caesium silver indium chloride double perovskite [Fm-3m], at 1.5 gigapascals by PBE (remark: doubtful) → mean electronic relative permittivity 3.786, long-wavelength refractive index (mean over directions) 1.946
pyrite-type HAlO2, Pa-3 starting geometry by PBEsol → mean electronic relative permittivity 3.442
CsPbCl2Br perovskite [P4/mmm] by PBEsol (remark: doubtful) → mean electronic relative permittivity 3.921, long-wavelength refractive index (mean over directions) 1.980
rock-salt silver monochloride, P21/m starting geometry by PBE → mean electronic relative permittivity 4.947, long-wavelength refractive index (mean over directions) 2.224, birefringence (extraordinary less ordinary index) 0.000; vs measured: electronic permittivity 3.97, refractive index 2.07 (chlorargyrite, at 589 nm, cubic)
8H-carborundum, (0001) plane strained biaxially by +3% by r²SCAN → mean electronic relative permittivity 6.756; vs measured: unstrained SiC (zincblende, F-43m): electronic permittivity 6.48
KNaSbNbO6 [F-43m], (110) plane strained biaxially by +1.5% by PBE → mean electronic relative permittivity 4.853, long-wavelength refractive index (mean over directions) 2.203
Mg4As2Te [P-6m2] by PBEsol (remark: doubtful) → mean electronic relative permittivity 8.252, long-wavelength refractive index (mean over directions) 2.873
zinc-blende aluminium nitride by r²SCAN → mean electronic relative permittivity 4.257, long-wavelength refractive index (mean over directions) 2.063, birefringence (extraordinary less ordinary index) 0.000; vs measured: electronic permittivity 4.2 (zinc blende); AlN (P63mc): refractive index 2.11 (at 1550 nm, 300 K)
NaCl-type strontium monoxide by PBEsol → mean electronic relative permittivity 3.886, long-wavelength refractive index (mean over directions) 1.971, birefringence (extraordinary less ordinary index) 0.000; vs measured: electronic permittivity 3.2 (rock-salt), refractive index 1.802 (long-wavelength limit, n infinity)
zinc-blende boron monoarsenide, (001) plane strained biaxially by -0.5% by PBE → mean electronic relative permittivity 9.830
HfSiC2 [P3m1] by r²SCAN (remark: doubtful) → mean electronic relative permittivity 11.26, long-wavelength refractive index (mean over directions) 3.355
zinc-blende cadmium(II) telluride, uniaxially strained by -0.5% along [111] by PBEsol (remark: doubtful) → mean electronic relative permittivity 9.499, long-wavelength refractive index (mean over directions) 3.082; vs measured: unstrained CdTe (zincblende, F-43m): electronic permittivity 7.2 (300 K), refractive index 2.75 (at 1400 nm, 300 K)
willemite-II trisilicon tetranitride, at 6 gigapascals by LDA → mean electronic relative permittivity 4.666; vs measured: Si3N4 (amorphous) at ambient pressure: electronic permittivity 3.8
zinc-blende GaP [F-43m] by PBE+D4 → mean electronic relative permittivity 10.62, long-wavelength refractive index (mean over directions) 3.259, birefringence (extraordinary less ordinary index) 0.000; vs measured: electronic permittivity 8.8 (cubic), refractive index 3.45 (zincblende, 298 K)
CdZnSSe [Pmm2], at 1.5 gigapascals by PBEsol (remark: doubtful) → mean electronic relative permittivity 7.018, long-wavelength refractive index (mean over directions) 2.649
zinc-blende cadmium monosulfide [F-43m], uniaxially strained by +1% along [001] by PBEsol (remark: doubtful) → mean electronic relative permittivity 6.485, long-wavelength refractive index (mean over directions) 2.547; vs measured: unstrained CdS (hawleyite, F-43m): refractive index 2.5 (at 589 nm); unstrained CdS (zincblende, F-43m): electronic permittivity 5.27
CuSbCl4 [P2/m] by LDA (remark: doubtful) → mean electronic relative permittivity 8.778, long-wavelength refractive index (mean over directions) 2.963
orthorhombic barium metatitanate by PBEsol → mean electronic relative permittivity 5.614, long-wavelength refractive index (mean over directions) 2.369; vs measured: refractive index 2.395 (orthorhombic, at 589 nm, least principal value); BaTiO3 (P4mm): electronic permittivity 5.76 (square of refractive index)
Rb2Ni3S4 [Fmmm], uniaxially strained by -1.5% along [010] by PBEsol (remark: doubtful) → mean electronic relative permittivity 7.270, long-wavelength refractive index (mean over directions) 2.696
InAl4Sb5 [R3m] by PBEsol (remark: doubtful) → mean electronic relative permittivity 13.33, long-wavelength refractive index (mean over directions) 3.651
AgAlTe2 [I-42d], +1.6% biaxial strain in the (001) plane by PBE (remark: doubtful) → mean electronic relative permittivity 8.828, long-wavelength refractive index (mean over directions) 2.971
MgS [F-43m] by PBE → mean electronic relative permittivity 4.064, long-wavelength refractive index (mean over directions) 2.016, birefringence (extraordinary less ordinary index) 0.000; vs measured: MgS (halite structure, Fm-3m): refractive index 2.27 (at 589 nm); MgS (rock salt, Fm-3m): electronic permittivity 5.1
wurtzite aluminium antimonide by PBE (remark: doubtful) → mean electronic relative permittivity 11.76; vs measured: AlSb (zincblende, F-43m): electronic permittivity 10.24 (from refractive index)
ScInN2 [R-3m], uniaxially strained by +0.75% along [0001] by PBEsol → mean electronic relative permittivity 9.389
hexagonal lanthanum sesquioxide by LDA → mean electronic relative permittivity 4.786, long-wavelength refractive index (mean over directions) 2.188, birefringence (extraordinary less ordinary index) -0.025; vs measured: electronic permittivity 4 (refractive index squared), refractive index 2.03 (at 589 nm, only one index listed)
caesium chloride (CsCl) [Fm-3m], keeping the RbCl lattice by PBE+D3(BJ) → mean electronic relative permittivity 2.677, long-wavelength refractive index (mean over directions) 1.636, birefringence (extraordinary less ordinary index) 0.000; vs measured: unstrained CsCl (Pm-3m): electronic permittivity 2.62; unstrained CsCl (cubic, Pm-3m): refractive index 1.64 (single crystal, at 589 nm, 298 K)
MgCd2SeTe2 [P3m1], uniaxially strained by -0.8% along [1-100] by PBEsol (remark: doubtful) → mean electronic relative permittivity 7.518, long-wavelength refractive index (mean over directions) 2.742
GaN [P63/mmc] by PBE+D2 → mean electronic relative permittivity 9.539; vs measured: GaN (P63mc): electronic permittivity 5.5
TiGeO4 [Cmmm], (010) plane strained biaxially by +1% by PBEsol (remark: doubtful) → mean electronic relative permittivity 6.063
zinc-blende indium monophosphide [F-43m] by LDA (remark: doubtful) → mean electronic relative permittivity 12.21, long-wavelength refractive index (mean over directions) 3.495; vs measured: electronic permittivity 9.6 (300 K), refractive index 3.45 (at 918 nm)
Tl3SbS3 [R3m], uniaxially strained by +2.25% along [11-20], zero transverse strain by PBEsol (remark: doubtful) → mean electronic relative permittivity 11.07, long-wavelength refractive index (mean over directions) 3.327
Mg2SbCl [R3m] by PBEsol (remark: doubtful) → mean electronic relative permittivity 11.30, long-wavelength refractive index (mean over directions) 3.361